DFT results

rhombohedral bismuth ferrite (-3% biaxial strain in the (0001) plane) was studied in SCAN (remark: not the ground state), where its D(E) averaged from about 0.2 eV below to about 0.2 eV above EF equals 0.244 states/eV per atom, its spin polarization around the Fermi energy equals -18.56 % and its largest single-site spin moment (m_max) equals 4.105 μ_B. In experiments on unstrained BiFeO3 (R3c), the ordered moment is 3.75 μB (for Fe).
Within WC, FePbGeTaO6 (F-43m) is found to have a largest single-site spin moment (m_max) of 4.020 μ_B.
An atomically thin sheet of VWS2Se2 was studied in DFT (PBEsol) (remark: doubtful: the average over energy may be far from the value at the Fermi level itself, and can even change the other way), where its D(E) averaged from about 0.2 eV below to about 0.2 eV above EF equals 0.464 states/eV per atom.
Within DFT (PBEsol), TiNbV2N4 (P3m1) (-4.5% biaxial strain in the (0001) plane) is found to have an ε⊥ (normal to the (0001) plane) of 9.200 %.
Within DFT (PBEsol), TaSi6C7 (R3m) is found to have a volumetric mass density of 4.728 g/cm3, a mean nearest-neighbour distance of 1.905 Å, a unit-cell edge length a of 3.112 Å, a lattice constant c of 54.46 Å and an average Ta-site bond length (4 nearest neighbors) of 2.062 Å.
HfPtSe4 (P2/m) was studied in PET-OMAD-S+D3(BJ) (machine-learned potential), where its formation energy per atom equals -0.75 eV per atom.
Ga4SnO8 (C2/m) was studied in GFN1-xTB (tight binding), where its volume per atom equals 11.5 Å³ per atom.
indium nitride (P6_3/mmc) was studied in GFN1-xTB (tight binding), where its volume per atom equals 15.2 Å³ per atom. In the lab, InN (P63mc) shows a volume of 15.39 Å³/atom (diffraction).
SRO (I4/mcm) was studied in DFT (r2SCAN), where its magnetization M equals 0.40 Bohr magnetons per atom. Experiment gives SrRuO3 (orthorhombic perovskite, Pnma) a saturation moment per atom of 0.28 μB.
Li2AsCl (P-6m2) (at 2 GPa) was studied in DFT (r2SCAN), where its calculated band-gap energy equals 0.00 eV.
KNiAlF6 (Imma) was studied in DFT (r2SCAN), where its largest single-site spin moment (m_max) equals 1.770 μ_B.
SnGeSiO6 (P2) was studied in DFT (PBE), where its unit-cell edge length a equals 5.423 Å, its length of lattice vector b equals 6.052 Å, its lattice constant c equals 5.546 Å, its volumetric mass density equals 3.272 g/cm3, its mean nearest-neighbour distance equals 1.712 Å and its β (conventional cell) equals 118.4 deg.
Within DFT (PBEsol), InGa2B2N5 (I-4m2) (remark: without LO-TO splitting) is found to have a top zone-centre optical mode of 976 1/cm.
CsBaClBr2 (P4/mmm) (on the lattice of CsPbClBr2) was studied in DFT (PBE), where its calculated lowest direct bandgap equals 4.419 eV.
Within DFT (PBE), Li2GaAlGe2 (F-43m) is found to have a formation energy per atom of -0.27 eV per atom.
YLuAl2O6 (P-3m1) (-1.2% biaxial strain in the (0001) plane) was studied in MACE-MPA-0 (machine-learned potential) (remark: without LO-TO splitting), where its top zone-centre optical mode equals 806 1/cm.